Calculated properties

crystal; symmetry; system; functional; remark; result; measured
Fe6GaCd; P4/mmm; on the lattice of Fe6GaIn; LAK; -; "density of states within about 0.2 eV of the Fermi level 0.728 states/eV per atom; spin polarisation near the Fermi level -55.94 %; largest spin moment on one atom 2.887 μB"; -
arsenic pentachloride; C2/m, no. 12; at 0.5 GPa; HSE06+D3; -; computed band gap 2.3 eV; -
Cu₂MnSO₆; R3, no. 146; -; PBEsol+SOC; doubtful; "density of states within about 0.2 eV of the Fermi level 0.337 states/eV per atom; largest spin moment on one atom 4.133 μB; largest orbital moment on one atom, in size 0.070 μB"; -
Al₄N₂AsSb; Pmm2, no. 25; -; PBEsol; -; density of states within about 0.2 eV of the Fermi level 0.222 states/eV per atom; -
BiCr₂Te₆; P3̄1m, no. 162; -; HSE06; -; computed band gap 0.0 eV; -
Nb6MnTl; Pm-3; -; PET-OMat-S (machine-learned potential); -; bulk modulus 185 GPa; -
SnPb2STe2; C2/m; -; HSE06; -; computed band gap 0.4 eV; -
Al₃In₂AsP₄; R3m, no. 160; -0.8% biaxial strain in the (0001) plane; HSE06; -; "computed smallest direct gap 1.888 eV; hole mass (harmonic mean over directions) 0.288 m_e; energy relative to the unstrained cell 1.560 meV/atom; mean in-plane stress, positive in tension -1.375 GPa"; -
TiMo2Cu; P4mm; -; AM05; -; "density of states within about 0.2 eV of the Fermi level 0.923 states/eV per atom; mean Fermi velocity 2.466 10⁵ m/s"; -
ReMoTiSe₆; Cm, no. 8; -1.2% biaxial strain in the (010) plane; SCAN; -; density of states within about 0.2 eV of the Fermi level 0.225 states/eV per atom; -
NbBaP₂; R3̄m, no. 166; -; LAK; -; computed band gap 0.0 eV; -
CoTaSi; P4̄2m, no. 111; -; TASK; -; computed band gap 0.0 eV; -
Ga₂Co₂Se₅; P3̄m1, no. 164; at 3 GPa; optB88-vdW; -; computed band gap 0.0 eV; -
Au₂NiCo₃Mn₂N; Fmm2, no. 42; -1.5% biaxial strain in the (001) plane; r2SCAN; -; "lattice constant a 7.280 Å; lattice constant b 7.663 Å; lattice constant c 7.816 Å; density 11.47 g/cm³; mean distance to the nearest neighbour 2.115 Å; shortest distance from Co to its first shell of neighbours 1.954 Å"; -
Pb₇Gd₃; Cmmm, no. 65; -; HSE06; -; volume 29 Å³/atom; -
Mn₂CaP₂; I4/mmm, no. 139; -1% biaxial strain in the (001) plane; HSE06; -; net magnetic moment 0.7 μB/atom; -
TiInNaF₆; P312, no. 149; -; PBEsol; -; formation energy -2.9 eV/atom; -
InAu₂Ti₃; P4/mmm, no. 123; at 16 GPa; r2SCAN; doubtful; largest spin moment on one atom 0.724 μB; -
Pd₆SbTe₂; I4mm, no. 107; -; PBEsol; -; density of states within about 0.2 eV of the Fermi level 0.580 states/eV per atom; -
Mg₄KPAs₂; P4/mmm, no. 123; -; r2SCAN; -; mean electron effective mass 0.40 m_e; -
GeAt₂; P6₃mc, no. 186; -; EV93; -; computed smallest direct gap 1.481 eV; -
Pd₂Fe₃Mn₂; I4mm, no. 107; -; PET-OMat-S (machine-learned potential); -; "shear modulus (Hill average) 51.83 GPa; Young's modulus (Hill average) 138.2 GPa; elastic constant C11 186.9 GPa; elastic constant C12 89.08 GPa; elastic constant C13 132.2 GPa; elastic constant C33 174.2 GPa"; -
WTa₃SeTe₇; R3m, no. 160; -; r²SCAN+rVV10; -; volume 26 Å³/atom; -
YAu2SnAl; P4/nmm; -; r2SCAN; -; volume 21 Å³/atom; -
InScAu₂S₄; P222₁, no. 17; -; HSE06; -; formation energy -0.8 eV/atom; -
vacancy-ordered double perovskite cesium hexachlorotellurate; -; -; vdW-DF2; -; computed band gap 2.3 eV; optical gap 3.15 eV (powder, 300 K, UV-vis absorption)
SnNi₆Cr; P4/mmm, no. 123; -; PET-OMat-S (machine-learned potential); -; "shear modulus (Hill average) 81.59 GPa; Young's modulus (Hill average) 211.8 GPa; elastic constant C11 252.9 GPa; elastic constant C12 131.5 GPa; elastic constant C13 140.3 GPa; elastic constant C33 243.6 GPa"; -
HfV2Te4; Cm; -; LDA; -; net magnetic moment 0.0 μB/atom; -
Sn₂NaAs₂; R3̄m, no. 166; +1.5% uniaxial strain along [1-100]; PBEsol; -; "lattice constant a 4.041 Å; lattice constant c 27.47 Å; density 5.320 g/cm³; mean distance to the nearest neighbour 2.765 Å; shortest distance from Sn to its first shell of neighbours 2.687 Å; longest distance from Sn to its first shell of neighbours 2.696 Å"; unstrained Sn2NaAs2 (rhombohedral layered Zintl phase, R-3m): a = 4, c = 27.562 Å (hexagonal setting, powder XRD)
C₁₀H₁₆N₄O₄; P2₁/c, no. 14; at 2 GPa; DSH; -; computed smallest direct gap 6.933 eV; -
Mg3Pt4Ga; P4/mmm; -; PBEsol; -; "density of states within about 0.2 eV of the Fermi level 0.271 states/eV per atom; shear modulus (Hill average) 58.57 GPa; Young's modulus (Hill average) 155.1 GPa; elastic constant C11 222.8 GPa; elastic constant C12 89.77 GPa; elastic constant C13 128.3 GPa"; -
Al₂PAs; P3̄m1, no. 164; -; EV93; -; density of states within about 0.4 eV of the Fermi level 0.185 states/eV per atom; -